r2SCAN run on spinel cadmium iron oxide in Fd-3m finished: volume = 11.8 Å³ per atom
r2SCAN+rVV10 run on Ba2PBr in R-3m finished: volume = 36.8 Å³ per atom
r2SCAN run on SrCuN in I4/mmm finished: volume = 18.3 Å³ per atom [expt.: SrCuN (Pnma): volume = 17.92 Å³/atom (diffraction)]
r2SCAN run on Gd3LuAs4 in Pm-3m finished: volume = 24.9 Å³ per atom
PBE run on LaIr4B4 in P42/n finished: volume = 13.2 Å³ per atom [expt.: volume = 12.99 Å³/atom (diffraction)]
r2SCAN run on Fe2GeO5 in P-1 finished: volume = 11.0 Å³ per atom
PBE run on PbAlB2O5F in Pmn21 finished: volume = 12.3 Å³ per atom
r2SCAN run on NaBaBO3 in C2/m finished: volume = 13.5 Å³ per atom [expt.: volume = 13.51 Å³/atom (diffraction)]